Simulation summary

Task: estimate the r2SCAN meta-GGA result for Ti4AlSi3 (space group Pm).
Answer: heat of formation -0.7 eV atom⁻¹

Task: estimate the r2SCAN meta-GGA result for Al1 As2 B3 Sb2 (space group Pm).
Answer: heat of formation 0.2 eV atom⁻¹

Task: estimate the DFT (PBE) result for Ag1 K2 S4 V1 (space group Fddd).
Answer: heat of formation -1.0 eV atom⁻¹

Task: estimate the PBE+D3(BJ) result for Pb2Sn2S3Se3 (space group C2/m).
Answer: heat of formation -0.4 eV atom⁻¹

Task: estimate the DFT-LDA result for As3 Ga1 In2 (space group P3m1) (remark: doubtful: it includes the strain energy of another functional's geometry).
Answer: heat of formation -0.2 eV atom⁻¹

Task: estimate the r2SCAN meta-GGA result for CoCuInSb (space group Pmn21).
Answer: heat of formation 0.0 eV atom⁻¹

Q: What does DFT (PBEsol) give for ordered In0.5Ga0.5AlO3 (space group Cm)?
A: The heat of formation is -2.4 eV atom⁻¹.

Q: What does vdW-DF-cx give for Pb1 Se3 Sn1 (space group R3m) (remark: doubtful: it includes the strain energy of another functional's geometry)?
A: The heat of formation is -0.4 eV atom⁻¹.

Task: estimate the DFT (PBE) result for Pb4 S4 Se1 Sn1 (space group Imm2).
Answer: heat of formation -0.5 eV atom⁻¹

Task: estimate the PET-OMat-S (machine-learned potential) result for Co1 Ni3 Ru1 Si10 (space group Imm2).
Answer: heat of formation -0.4 eV atom⁻¹

Q: What does RPBE give for dimagnesium silicide (Mg2Si) (space group Fm-3m) (remark: doubtful: it includes the strain energy of another functional's geometry)?
A: The heat of formation is -0.2 eV atom⁻¹.
Experimentally, it has a formation enthalpy of -67 kJ/mol.

Task: estimate the DFT (PBEsol) result for Al6 As3 P1 Sb2 (space group Cm) (remark: doubtful: it includes the strain energy of another functional's geometry).
Answer: heat of formation -0.3 eV atom⁻¹

Task: estimate the DFT (PBE) result for Na1 O1 S1 Y1 (space group P3m1) (remark: doubtful: it includes the strain energy of another functional's geometry).
Answer: heat of formation -2.0 eV atom⁻¹

Q: What does r2SCAN+D3(BJ) give for HfZrO4 (space group Pmmn)?
A: The heat of formation is -3.8 eV atom⁻¹.

Task: estimate the r2SCAN meta-GGA result for yttrium orthotantalate (YTaO4) (space group P2_1) (remark: doubtful: it includes the strain energy of another functional's geometry).
Answer: heat of formation -3.5 eV atom⁻¹
When YTaO4 (M' monoclinic, P2/c) is measured, the formation enthalpy is -2067 kJ/mol (powder, 298 K, oxide melt solution calorimetry with literature oxide enthalpies).

Task: estimate the PET-OMat-S (machine-learned potential) result for ordered Ga0.8Al0.2As (space group R3m).
Answer: heat of formation -0.4 eV atom⁻¹

Q: What does PW91 give for SnSi5 (space group C2/m) (remark: doubtful: it includes the strain energy of another functional's geometry)?
A: The heat of formation is 0.1 eV atom⁻¹.

Q: What does DFT (PBE) give for ordered Sc0.5Al0.5BN2 (space group Pm) (remark: doubtful: it includes the strain energy of another functional's geometry)?
A: The heat of formation is -0.9 eV atom⁻¹.

Q: What does DFT-LDA give for Cr3Te (space group Fm-3m)?
A: The heat of formation is 0.4 eV atom⁻¹.

Q: What does SevenNet-l3i5+D3(BJ) (machine-learned potential) give for a freestanding sheet of Ga1 In5 Se6 (space group Cm) (1L)?
A: The heat of formation is -0.4 eV atom⁻¹.

Task: estimate the DFT (PBE) result for Hf1 Nb2 (space group P-3m1) (remark: doubtful: it includes the strain energy of another functional's geometry).
Answer: heat of formation 0.1 eV atom⁻¹

Q: What does PET-OMat-S (machine-learned potential) give for Ni1 Ru1 Si4 (space group P4/mmm)?
A: The heat of formation is -0.4 eV atom⁻¹.

Task: estimate the AM05 result for ordered Mg0.25Zn0.75O (space group Amm2).
Answer: heat of formation -1.7 eV atom⁻¹

Task: estimate the rev-vdW-DF2 result for TaSnS2Se2 (space group P3m1).
Answer: heat of formation -0.6 eV atom⁻¹